{"formula": "wurtzite gallium mononitride", "case": "3 GPa", "experiment": "GaN (P63mc) at ambient pressure: static permittivity = 9 (300 K)", "xc": "PBE", "static εr": 10.6}
{"formula": "CdZnSn2O6", "sg": "R3", "case": "-1.5% biaxial strain in the (10-10) plane", "xc": "LDA", "calculated Eg (direct) [eV]": 1.424}
{"formula": "Ru3Rh2Al5", "sg": "P4/mmm", "case": "-2% biaxial strain in the (100) plane", "xc": "PBEsol", "energy relative to the unstrained structure [meV atom⁻¹]": 12.53, "average in-plane stress (tensile positive) [GPa]": -7.773}
{"formula": "I₄SbTl", "sg": "No. 65", "xc": "revPBE+D3(BJ)", "remark": "without LO-TO splitting", "highest Γ-point phonon frequency [cm-1]": 149}
{"formula": "AgCl₆Cs₂Ga", "sg": "No. 123", "case": "3 GPa", "xc": "PBEsol", "density of states N(E) averaged over approximately EF ± 0.2 eV [states/eV per atom]": 0.104}
{"formula": "face-centered cubic palladium", "experiment": "volume = 14.75 Å³/atom (diffraction)", "xc": "revTPSS", "atomic volume [Å3/atom]": 14.6}
{"formula": "rubidium hexafluoronickelate(IV)", "sg": "No. 225", "case": "lattice parameters set to Cs₂NiF₆ values", "xc": "PBEsol", "calculated Eg (direct) [eV]": 1.816}
{"formula": "Hf₃N₂O₃", "sg": "No. 63", "case": "+1.5% strain applied along the [001] axis", "xc": "PBE", "me* [m_0]": 0.91}
{"formula": "ordered Sc₀.₅In₀.₅N", "sg": "No. 166", "case": "under uniaxial strain of +3% in the [0001] direction, other dimensions fixed", "xc": "r²SCAN", "minimum optical phonon frequency ω_min at the Γ point (imaginary modes negative) [cm-1]": 119.8, "mean high-frequency relative permittivity": 8.316, "n_avg (long-wavelength limit, mean over directions)": 2.884}
{"formula": "MnNiO₆Ti₂", "sg": "No. 146", "case": "[11-20], [0001] shear strain component = +1.12%", "xc": "PET-OMat-S (machine-learned potential)", "energy relative to the unstrained structure [meV atom⁻¹]": 0.282, "shear component of the stress tensor [GPa]": 0.731}
{"formula": "PbO", "case": "sheet, -2.4% uniaxial strain in its plane, at right angles to a shortest lattice vector", "xc": "PBE", "IP [eV]": 4.73}
{"formula": "AlN₂Y", "sg": "No. 123", "xc": "PW91", "atomic volume [Å3/atom]": 12.3}